Calculations on HfZrTi2Si4 (space group Pm) with AM05 yield an atomic volume of 15.7 Å³ per atom.
Calculations on Ta₂V₃Al (space group R3̄m) with BEEF-vdW yield an atomic volume of 15.3 Å³ per atom.
With DFT-LDA, we obtain for Ta3RuCd2 (space group P4/mmm) an atomic volume of 17.1 Å³ per atom.
Calculations on AuIn2 (space group Fm-3m) (+1% biaxial strain in the (110) plane) with r2SCAN meta-GGA yield an atomic volume of 23.9 Å³ per atom. Measurements on unstrained AuIn2 (Fm-3m) find a volume of 22.91 Å³/atom (diffraction).
Calculations on TaFeCoSi (space group F4̄3m) with BEEF-vdW yield an atomic volume of 12.7 Å³ per atom.
With PET-OMat-S (machine-learned potential), we obtain for SrInP (space group P3m1) an atomic volume of 29.0 Å³ per atom.
Calculations on LiLa₂CuO₂S₂ (space group P4̄m2) (under biaxial strain of -1.6% in the (100) plane) with DFT (PBEsol) yield an atomic volume of 16.1 Å³ per atom.
With DFT (PBEsol), we obtain for AuInSn₂ (space group P4mm) an atomic volume of 23.2 Å³ per atom.